First-principles data

- Ag3Cu2NiAl2 (#38): DFT (PBEsol) D_calc 8.363 g/cm3, average nearest-neighbour interatomic distance 2.600 Å, cell length a 4.363 Å, unit-cell edge length b 5.400 Å, c-axis lattice parameter 9.495 Å, mean distance between the aluminum site and the 12 closest atoms 2.706 Å
- MgZn4O5 (Cm), +0.5% biaxial strain in the (100) plane: DFT (PBEsol) mean atomic volume 11.9 A^3/atom
- HfSi5N8 (#216): DFT (PBEsol) D_calc 5.601 g/cm3, average nearest-neighbour interatomic distance 1.858 Å, cell length a 7.995 Å, mean distance between the hafnium site and the 4 closest atoms 1.961 Å
- ordered Al0.5In1.5O3 (#146): SevenNet-0 (machine-learned potential) wavenumber of the lowest-lying optical phonon at the Brillouin zone centre (negative if imaginary) 123.3 1/cm
- In3NPAs (#156), +1.5% biaxial strain parallel to (0001): DFT (PBE) calculated bandgap energy 0.00 eV
- ordered W0.5Mo0.5N (#26), -1.6% biaxial strain parallel to (010): DFT (PBEsol) largest W–ligand distance in the first coordination shell 2.171 Å, (010) out-of-plane strain 1.505 %
- HfO2 (P42/nmc), -3% biaxial strain in the (001) plane, other dimensions held: DFT (PBEsol) (remark: without LO-TO splitting) highest Γ-point phonon frequency 738 1/cm; vs experimental value: unstrained HfO2 (monoclinic, P21/c): highest zone-centre phonon 774 cm⁻¹ (highest Raman-active mode, Raman spectroscopy)
- tungsten sulfoselenide, two-dimensional structure: r2SCAN+rVV10 (remark: doubtful) ionization potential (IP) 5.31 eV
- Fe4PbSi3 (R3): PET-OMat-S (machine-learned potential) C44 52.79 GPa
- cobalt monogermanide (#216): DFT (PBEsol) mean atomic volume 17.5 A^3/atom
- ReTe2, sheet, on the lattice of WTe2: DFT (PBE) work function φ 3.69 eV
- cubic barium titanate (#221), under 6 GPa: DFT (PBE) (remark: doubtful: the differences between the cells may be largely numerical noise or rounding) directional harmonic mean hole mass ⟨1/mh*⟩⁻¹ 1.121 m0
- trigonal tellurium, +1.2% biaxial strain parallel to (0001): PET-OMAD-S+D3(BJ) (machine-learned potential) (remark: doubtful: it relaxed to a cell whose proportions differ from the given one's by over 8%) mean atomic volume 29.8 A^3/atom; vs experimental value: unstrained Te (P3221): volume 33.77 Å³/atom (diffraction)
- titanium orthosilicate (#3): DFT (PBEsol) cell length a 5.822 Å, unit-cell edge length b 5.332 Å, c-axis lattice parameter 9.239 Å, D_calc 2.431 g/cm3, average nearest-neighbour interatomic distance 1.676 Å, interaxial angle β in the conventional cell 90.07 deg
- PbSnSSe (#160): DFT (PBEsol) cell length a 4.182 Å, c-axis lattice parameter 20.48 Å, D_calc 7.016 g/cm3, average nearest-neighbour interatomic distance 2.921 Å
- InGa3Se2S2 (P3m1): PBE+D3(BJ) mean atomic volume 24.2 A^3/atom
- TiTaC2 (#12), uniaxial [001] strain of +0.75%: DFT (PBEsol) density of electronic states g(E) within roughly 0.2 eV on either side of the Fermi level 0.288 states/eV per atom, strain energy per atom 0.806 meV per atom, stress along the uniaxial loading direction (positive for tension) 3.803 GPa
- W2MoCrN4 (P3m1), +2% biaxial strain in the (10-10) plane: SevenNet-0 (machine-learned potential) mean atomic volume 10.2 A^3/atom
- Ti2CrN3 (#164): MACE-MPA-0 (machine-learned potential) C44 157.1 GPa, ν (Hill average) 0.271, vL (polycrystal) 8.524 km s⁻¹, transverse wave speed cT in a polycrystalline solid 4.780 km s⁻¹, Debye temperature from elastic constants 758.7 K
- YScSi2O7 (C2), +3% biaxial strain in the (010) plane: DFT (PBE) mean atomic volume 12.8 A^3/atom
- Sr2ZrPbO6 (#123), keeping the Ba2ZrPbO6 lattice: HSE06@PBE calculated bandgap energy 2.66 eV
- In2Al3BN6 (#8): DFT (PBE) mean atomic volume 11.4 A^3/atom
- TaNb5As2P4 (Imm2), +1% uniaxial strain along [001]: rev-vdW-DF2 density of electronic states g(E) within roughly 0.4 eV on either side of the Fermi level 0.281 states/eV per atom
- Mn2BiBr (#156), keeping the Mn2BiCl lattice: PBE+U largest atomic spin magnetic moment 4.499 μB